MgCaGe (space group #216)
functional: vdW-DF-cx
elastic stiffness constant C44: 22.39 GPa
polycrystalline Poisson's ratio ν (Hill average): 0.222
longitudinal wave speed c_L in a polycrystal: 5.198 km s⁻¹
polycrystalline shear wave velocity: 3.107 km s⁻¹
Debye temperature derived from elastic moduli: 346.7 K

CaV4O7 (space group C2/c)
functional: r²SCAN
calculated lowest unoccupied minus highest occupied band energy on the Brillouin-zone sampling grid (can exceed the band gap, 0 if smaller than 0.1 eV): 0.43 eV

HgCaGeSb2 (space group #187), -2.4% biaxial strain in the (0001) plane
functional: PET-OMAD-S (machine-learned potential)
remark: doubtful: it relaxed to a cell whose proportions differ from the given one's by over 8%
atomic volume: 29.1 A^3/atom

SnPb4Te5 (space group #139)
functional: HSEsol
calculated E_g: 0.69 eV
experiment: Pb0.8Sn0.2Te (alloy, Fm-3m): band gap 0.21 eV (300 K, p-type, near-surface region, from extrapolation of capacitance curve, electrolyte capacitance-voltage)

cristobalite-type BAsO4, +1.5% biaxial strain in the (110) plane, other dimensions held
functional: HSE06@PBE
calculated minimum vertical band gap: 6.898 eV

Cr3CsF10 (space group #225)
functional: r²SCAN
net magnetization: 0.64 μ_B/atom

GeCSi10 (space group Cm)
functional: r²SCAN
remark: without LO-TO splitting
ω_max(Γ): 683 cm⁻¹

TaSiC2 (space group #156)
functional: PET-OMat-S (machine-learned potential)
K_0: 194 GPa

SnSi3C2Ge2 (space group #6), at 15 GPa
functional: rev-vdW-DF2
atomic volume: 14.3 A^3/atom

SiO2 (space group P3121)
functional: PW91
atomic volume: 13.4 A^3/atom
experiment: volume 12.56 Å³/atom (diffraction)

PbLi2NSb (space group #123)
functional: RPBE
lowest zone-centre optic mode frequency (negative when imaginary): 27.33 cm⁻¹

SnPb4Se5 (space group #139), +1% biaxial strain in the (001) plane
functional: LAK
atomic volume: 31.5 A^3/atom

HfV3Si8 (space group Amm2)
functional: GGA-PBE
remark: doubtful: it includes the strain energy of another functional's geometry
ΔH_f: -0.33 eV atom⁻¹

TiBr3, ultrathin sheet, +1.5% uniaxial strain along a shortest lattice vector, other dimensions held
functional: r²SCAN
CBM depth below vacuum: 5.11 eV

orthorhombic Sb2Se3, +2% biaxial strain in the (100) plane
functional: r2SCAN+D3(BJ)
harmonic average of the effective mass of holes over crystal directions: 0.608 m_e
strain energy per atom: 4.571 meV per atom
average in-plane stress (tensile positive): 1.303 GPa

Au2Ba (space group #191)
functional: TPSS
calculated E_g: 0.00 eV

TiScN2 (space group #123)
functional: r²SCAN
atomic volume: 10.4 A^3/atom

TiPbO3 (space group #221), on the lattice of PbZrO3
functional: GW (G0W0 from PBE)
calculated E_g: 2.51 eV

MnRb2Se2 (space group #72)
functional: SevenNet-l3i5 (machine-learned potential)
atomic volume: 34.6 A^3/atom
experiment: volume 33.13 Å³/atom (diffraction)

Fe2Pt (space group #12)
functional: MACE-MPA-0 (machine-learned potential)
ΔH_f: -0.08 eV atom⁻¹

SnGeO4 (space group P21/c)
functional: LAK
remark: doubtful: it includes the strain energy of another functional's geometry
ΔH_f: -1.92 eV atom⁻¹

Al2Nb5C3 (space group #166)
functional: GGA-PBE
near-Fermi-level density of states (DOS, window half-width ≈ 0.2 eV): 0.327 states/eV per atom

Zn2Cd2Se3Te (space group #25), +3.6% shear strain between [001] and [010]
functional: PET-MAD-S 1.6 (machine-learned potential)
strain energy per atom: 2.918 meV per atom
τ: 0.953 GPa

AlIn3P4 (space group #115)
functional: WC
atomic volume: 24.0 A^3/atom

AlAg (space group #187), -1.6% biaxial strain in the (0001) plane
functional: PET-OMat-S (machine-learned potential)
strain energy per atom: 3.592 meV per atom
average in-plane stress (tensile positive): -2.415 GPa

GeTe (space group P63mc)
functional: rVV10
ΔH_f: 0.03 eV atom⁻¹
experiment: GeTe (R3m): formation enthalpy -32.64 kJ/mol, or -0.16912 eV/atom (298 K)

GaAuSSe, ultrathin sheet
functional: GGA-PBE
calculated E_g: 0.00 eV

BaK3Se2Cl (space group #123)
functional: B3LYP
calculated minimum vertical band gap: 2.110 eV

GaIn3Se2S2 (space group #160), +2.4% biaxial strain in the (0001) plane, other dimensions held
functional: rev-vdW-DF2
calculated minimum vertical band gap: 0.275 eV

MoNbRe2 (space group C2/m)
functional: r²SCAN
near-Fermi-level density of states (DOS, window half-width ≈ 0.2 eV): 0.686 states/eV per atom
avg. Fermi velocity v_F: 6.535 10⁵ m/s

tetragonal BaO2 (space group I4/mmm), +1.6% biaxial strain in the (100) plane
functional: GGA-PBEsol
crystallographic density D_x: 5.736 g cm⁻³
⟨d_NN⟩: 1.885 Å
shortest O–neighbor distance in the first coordination shell: 1.482 Å
longest O–X distance (X = first-shell neighbor): 1.482 Å
ε_⊥ (normal to the (100) plane): -1.211 %
experiment: unstrained BaO2 (tetragonal, I4/mmm): density 5.43 g/cm³

V4FeMnO12 (space group #5)
functional: r²SCAN
largest atomic spin magnetic moment: 4.440 μ_B